First-principles data

## Janus SnSSe (space group P3m1)
hybrid DFT (HSE06) results
calculated band gap: 1.47 eV
experimental value: SnSSe (alloy, P-3m1): band gap 1.59 eV (nanostructure, diffuse reflectance)

## cubic K2WCl6 (space group Fm-3m)
DFT (PBE) results
bulk modulus: 13 GPa

## W3MoS8 (space group Imm2), +1.5% shear strain between [100] and [010]
PBE+D3(BJ) results
mean distance to the nearest neighbour: 2.404 Å
shortest distance from Mo to its first shell of neighbours: 2.400 Å
longest distance from Mo to its first shell of neighbours: 2.406 Å

## ZnCl2 (space group Pna21), -2.4% uniaxial strain along [010], other dimensions held
DFT (PBEsol) results
energy relative to the unstrained cell: 0.879 meV/atom
uniaxial stress, positive in tension: -0.250 GPa

## SrZnO2 (space group P3m1), at 0.5 GPa
DFT (PBE) results
volume: 17.0 Å³ per atom
experimental value: SrZnO2 (Pnma) at ambient pressure: volume 13.90 Å³/atom (diffraction)

## tetragonal ordered ZnS0.5Se0.5 (space group P-4m2)
hybrid DFT (HSE06) results
calculated band gap: 2.85 eV

## La4BiSb (space group Cmmm)
DFT (PBE) results
formation energy: -0.83 eV per atom

## orthorhombic Ba2TiSnO6 (space group Pmm2), +0.8% uniaxial deformation along [001]
PET-OMAD-S (machine-learned potential) results
volume: 13.5 Å³ per atom

## hexagonal Nb2CrN3 (space group P-6m2)
rSCAN results
net magnetic moment: 0.48 μB per atom

## orthorhombic Ge7C (space group Amm2)
DFT (PBEsol) results
density of states within about 0.2 eV of the Fermi level: 0.136 states/eV per atom

## FeCoPtNi (space group Pmmm), -1% biaxial strain in the (001) plane
DFT (LDA) results
density of states within about 0.2 eV of the Fermi level: 0.778 states/eV per atom
spin polarisation near the Fermi level: -27.85 %
largest spin moment on one atom: 2.760 μB

## tetragonal Cu2ZnPbS4 (space group I-42m)
r2SCAN+D3(BJ) results
calculated band gap: 0.00 eV

## h-BN (space group P63/mmc), +3% uniaxial strain along [1-100]
optB88-vdW results
volume: 9.2 Å³ per atom
experimental value: unstrained BN (P63/mmc): volume 9.04 Å³/atom (diffraction)

## HfGeO4 (space group Cmmm)
DFT (PBE) results
lowest optical phonon at the zone centre (negative if imaginary): 138.1 cm⁻¹

## MgZnZr2O6 (space group Cm)
DFT (r2SCAN) results
formation energy: -3.09 eV per atom

## cubic ordered InSb0.25As0.75 (space group P-43m)
DFT (PBE) results
formation energy: -0.20 eV per atom